[HSE] RuTaO4 (space group P2/c): net moment = 0.2 μB per atom
[r²SCAN] Cr2TaNbC4 (space group R-3m), R-3m order with 40% unlike pairs: net moment = 0.6 μB per atom
[GGA-PBEsol] FePdS2 (space group No. 187), at 16 GPa (remark: doubtful): net moment = 0.1 μB per atom
[r2SCAN+rVV10] MnNi5Cu6 (space group No. 71): net moment = 0.5 μB per atom
[HSEsol] MnGa2SbO8 (space group No. 65), at 5 GPa: net moment = 0.2 μB per atom
[HSE] MnFePtNi5 (space group No. 38), with the lattice vectors of MnFeCoNi5: net moment = 1.4 μB per atom
[PBEsol+SOC] PtNi2CuCo4 (space group No. 99): net moment = 1.0 μB per atom
[DFT-LDA] MnCoPd2 (space group No. 12), with the lattice vectors of MnCoNi2: net moment = 0.0 μB per atom
[r²SCAN] layered lithium chromium oxide, uniaxial [0001] strain of +1.6% (remark: not the ground state): net moment = 0.8 μB per atom
[PBEsol+SOC] tetrataenite (FeNi), uniaxial [001] strain of -2.4%: net moment = 1.6 μB per atom [experiment: unstrained Fe0.5Ni0.5 (alloy, Fm-3m): saturation moment per atom 1.56 μB (single crystal, 300 K, disordered, volume magnetization)]
[WC] CrFeRhGe (space group No. 216): net moment = 0.8 μB per atom [experiment: CrFeRhGe (alloy, Fm-3m): saturation moment per atom 0.725 μB (3 K, saturation magnetisation from M-H curve)]
[GGA-PBEsol] ScTi2VO6 (space group No. 146), R3 chemical order, 62% hetero-pairs: net moment = 0.2 μB per atom
[r2SCAN-L] CoNi4 (space group No. 166), uniaxial [0001] strain of -1.2%: net moment = 0.9 μB per atom
[HSE] UAs (space group P63/mmc), started as wurtzite: net moment = 1.5 μB per atom
[HSE] Ti2NbSn (space group No. 131): net moment = 0.7 μB per atom
[PBEsol+SOC] Hf3VS4Se4 (space group P-3m1): net moment = 0.1 μB per atom